Computed values

Experiment gives ScAuGe (P63mc) a volume of 18.34 Å³/atom (diffraction). Calculations on ScAuGe (P6₃mc) with DFT (r2SCAN) yield a cell volume per atom of 19 A^3/atom.